Crystal	Symmetry	System	observed	Method	Remark	Result
CoSn2	I4/mcm	Nb substituting for Sn, 25% Nb	-	r2SCAN meta-GGA	-	lattice constant a 6.174 angstrom; c 5.440 angstrom; avg. dopant–NN distance (15 neighbors) 3.098 angstrom; relative change in volume per atom -4.130 %
cubic AlRuTaV	F-43m, #216	-	-	PBEsol+SOC	-	magnetic moment 0.71 Bohr magnetons per atom
trigonal AlGeTe₃	P-31m, #162	2D sheet, layer count 1	-	rVV10	-	cleavage energy Ecl 0.33 J m⁻²
ScPtSn	-	(110) film, about 9 Å thick, with Ni for the outermost Pt	-	rMS-RPBEl	-	workfunction 3.42 eV
TiCoNiZn	F-43m	-	-	SevenNet-l3i5 (machine-learned potential)	-	polycrystalline shear modulus in the Voigt-Reuss-Hill approximation 22.60 GPa; polycrystalline Young's modulus (Hill) 64.94 GPa; elastic constant C11 181.4 GPa; elastic constant C12 165.4 GPa; elastic constant C44 43.81 GPa; Poisson's ratio νH in the Hill approximation 0.437
AgCu5	P4/mmm	neutral Cu-on-Ag antisite, 54-atom cell, Ag-rich	-	r²SCAN+D4	-	E_f -0.27 eV
In3GaSe3S	-	neutral Se vacancy (site 3 of 3) in a sheet, 32-atom cell	-	HSE06 hybrid DFT	-	calculated largest Eg near the Fermi energy 1.740 eV; calculated occupied-unoccupied gap 1.740 eV
TiIr2In	I4/mmm	-	-	r2SCAN meta-GGA	-	density of states N(E) averaged over approximately EF ± 0.4 eV 0.281 states/eV per atom
VPd5	Cmmm	(010) surface, 5.7 Å film	-	HSE06 hybrid DFT	doubtful	workfunction 4.86 eV
trigonal HgSe₂TeZn₂	P3m1, #156	neutral vacant zinc site (Va(Zn)) (next to 1 Se and 3 Te), 24-site supercell, all Δμ = 0 relative to the elemental phases	-	DFT (PBEsol)	-	E_f 2.14 eV
tetragonal Cu₄Sn₂Sr	I4/mcm, #140	(101)-oriented surface, d_slab = 8.4 Å	-	r2SCAN meta-GGA	-	workfunction 3.86 eV
monoclinic Pb₃SeSn₃Te₅	P2/m, #10	bismuth dopant on a lead site (Bi(Pb)) (next to 6 Te), on 1 of 6 sublattice sites	-	DFT (PBEsol)	-	energy of substitution 0.82 eV
La4H11F	Cm	-	-	HSE06+BSE	doubtful	lowest direct exciton binding energy 0.344 eV; n(589 nm) with excitonic effects 2.654
trigonal Au₂CuSn₃	P312, #149	neutral copper on the gold site (Cu(Au)) (next to 2 Cu and 6 Sn), supercell size: 36 atoms	-	SCAN+rVV10	-	density of states N(E) averaged over approximately EF ± 0.4 eV 0.359 states/eV per atom
tetragonal niobium tetratelluride	P4/mcc, #124	-	volume = 27.67 Å³/atom (diffraction)	MACE-MPA-0 (machine-learned potential)	-	atomic volume 29.5 Å³ per atom
tetragonal Au₂CaSr₂	P4/mbm, #127	neutral vacant gold site (Va(Au)), supercell size: 40 atoms	-	HISS	-	density of states N(E) averaged over approximately EF ± 0.4 eV 0.500 states/eV per atom
tetragonal BeTe₄Zn₃	I-42m, #121	(100)-oriented surface, d_slab = 8.9 Å	-	HSE06 hybrid DFT	-	surface energy per unit area 0.85 J m⁻²
orthorhombic BaMgS₂	Pnma, #62	(100)-oriented surface, d_slab = 7.1 Å	-	r2SCAN meta-GGA	-	surface energy per unit area 0.62 J m⁻²
Ca2Ta2O7	C2/m	(110) surface, 10.9 Å film	-	HSE12+SOC	-	electron affinity (EA) 1.81 eV
trigonal BaCu₂Ge₂Y	P-3m1, #164	-	-	r2SCAN meta-GGA	-	density of states N(E) averaged over approximately EF ± 0.4 eV 0.404 states/eV per atom
hexagonal AlPdTi	P6₃/mmc, #194	(10-10)-oriented surface, d_slab = 3.8 Å	-	EAM (force field)	-	surface energy per unit area 1.39 J m⁻²
YFe4As2	P42/mnm	(100) surface, 3.6 Å film	-	r2SCAN meta-GGA	doubtful	workfunction 4.39 eV
trigonal CGe₂Si₅	P3m1, #156	-	-	r2SCAN meta-GGA	-	lattice constant a 3.715 angstrom; c 12.29 angstrom
δ-AuSn	P63/mmc	Ag substituting for Au, 6.25% Ag	-	r2SCAN meta-GGA	-	lattice constant a 4.359 angstrom; c 5.593 angstrom; avg. dopant–NN distance (8 neighbors) 2.869 angstrom; relative change in volume per atom 0.022 %
rhombohedral La₃NZn	R-3c, #167	-	-	HSE06 hybrid DFT	-	calculated E_gap 0.00 eV
monoclinic Hf₃O₈Zr	C2/m, #12	vanadium dopant on a hafnium site (site 1 of 2), on 1 of 12 sublattice sites	-	r2SCAN meta-GGA	-	net magnetic moment of the simulation cell (spin only) 1 μ_B; largest local spin magnetic moment μ_spin 0.883 μ_B
W2Si	P-31m	-	-	TPSS	-	density of states N(E) averaged over approximately EF ± 0.4 eV 0.436 states/eV per atom
monoclinic NbTe₃	P2₁/m, #11	-	-	rev-vdW-DF2	-	atomic volume 27.1 Å³ per atom
monoclinic AuCa₂Ge₂	C2/m, #12	tantalum dopant on a calcium site (Ta(Ca)) (11-fold site), on 1 of 12 sublattice sites	-	WC	doubtful: it includes the strain energy of another functional's geometry	energy of substitution 3.29 eV
Ge₂H₃Si₁₀	-	2D sheet, Cl substitution at the outermost H sites	-	DFT (PBEsol)	-	calculated lowest direct bandgap 0.914 eV
zinc metasilicate ilmenite	-	-	ZnSiO3 (C2/c): volume = 11.05 Å³/atom (diffraction)	SevenNet-0 (machine-learned potential)	-	atomic volume 9.4 Å³ per atom
orthorhombic GeNbTa	Pnma, #62	(001)-oriented surface, d_slab = 12.7 Å	-	HSE06 hybrid DFT	-	workfunction 4.21 eV